First-principles data

We ran PBEsol on Co5 Ga6 (Immm) and found that its V/N is 12.2 A^3/atom.
When L12-ordered CoNi3 is calculated with PET-OMat-S (machine-learned potential), the V/N is 10.8 A^3/atom.
We ran PBEsol on Ta2VO6 (P-31m) and found that its V/N is 11.2 A^3/atom. Measurements on Ta2VO6 (P42/mnm) find a volume of 11.05 Å³/atom (diffraction).
We ran r2SCAN+D3(BJ)-ATM on Ag1 B1 Se2 (I-42d) and found that its V/N is 18.9 A^3/atom.